DFT results

| Crystal | Space group | System | Method | Remark | Result | observed |
|---|---|---|---|---|---|---|
| GaBP2 | P3m1 | (11-20) surface, 7.0 Å film | SCAN | - | ionisation energy 5.41 eV | - |
| hcp silver | P6$_3$/mmc, hexagonal | - | PBEsol | - | cell parameter a 2.849 Å; c-axis lattice parameter 4.738 Å; ρ 10.76 g/cm³; average nearest-neighbor distance 2.849 Å; minimum nearest-neighbour distance 2.849 Å | a = 2.93, c = 4.79 Å (diffraction); Ag (phase not stated): density = 10.5 g/cm³ (293 K, cubic) |
| WAu3 | Fm-3m | - | AM05 | doubtful: the cell and its end members may not have kept one structure | enthalpy of mixing ΔH$_{mix}$ with respect to pure Im$\bar{3}$m gold and Im$\bar{3}$m tungsten 524.1 meV atom⁻¹ | - |
| CsKPdBr$_4$ | Pmmm, orthorhombic | - | r2SCAN | doubtful | average electron effective mass 1.01 mₑ | - |
| hexagonal gallium nitride | - | - | PBE | - | calculated minimum direct band gap 1.734 eV | band gap = 3.42 eV (wurtzite) |
| Ga$_3$P$_2$As | P3m1, trigonal | - | MS2 | doubtful: it includes the strain energy of another functional's geometry | formation energy -0.36 eV per atom | - |
| LaY$_2$AlO$_6$ | Cmc2$_1$, orthorhombic | - | PBEsol | - | volume 13.6 Å^3/atom | - |
| Mn3Pt | P63/mmc | - | PET-OMat-S (machine-learned potential) | - | volume 12.1 Å^3/atom | Mn3Pt (Pm-3m): volume = 14.08 Å³/atom (diffraction) |
| CoNiGeSi | - | slab cut parallel to the (001) plane, thickness t ≈ 9 Å (ordered-cell indices), Pt substitution at the outermost Co sites | PBEsol | - | electron work function 4.70 eV | - |
| Ba2SrTi3O9 | P4mm | neutral Ba vacancy (site 2 of 2), 30-atom cell, from the pure elements | AM05 | doubtful: it includes the strain energy of another functional's geometry | formation energy E$_f$ 9.07 eV | - |
| GeSiO$_4$ | Cmmm, orthorhombic | neutral Si$_{\mathrm{Ge}}$ center, relative to the pure elements, supercell of 24 atoms | revPBE | doubtful: it includes the strain energy of another functional's geometry | formation energy E$_f$ -3.32 eV | - |
| Li$_2$CrO$_3$ | C2/c, monoclinic | - | PBE+U | - | magnetization M 0.33 μ_B/atom | - |
| MgAl$_7$ | R$\bar{3}$m, rhombohedral | (11$\bar{2}$0) face, 5.8 Å thick film | PBEsol | - | surface energy per unit area 0.99 J m-2 | - |
| Al$_4$GaAs$_5$ | Cm, monoclinic | - | HSE06 | - | calculated band gap E$_g$ 2.04 eV | - |
| Rh$_3$Co$_2$Al$_5$ | C2/m, monoclinic | - | PBE | - | formation energy -0.87 eV per atom | - |
| Cu7Ni5Al4 | P-43m | - | EAM (force field) | - | volume 12.9 Å^3/atom | - |